DFT results

According to DFT (r2SCAN), MgTa2O6 in Pmn21 has a gap slope with pressure of 27.1 meV/GPa, a calculated gap slope with log volume of -3.87 eV, a calculated least direct gap slope with log volume of -4.49 eV and a hydrostatic bulk modulus of 143 GPa. As measured, MgTa2O6 (P42/mnm) has a bulk modulus of 205.8 GPa (powder, high-pressure synchrotron X-ray diffraction).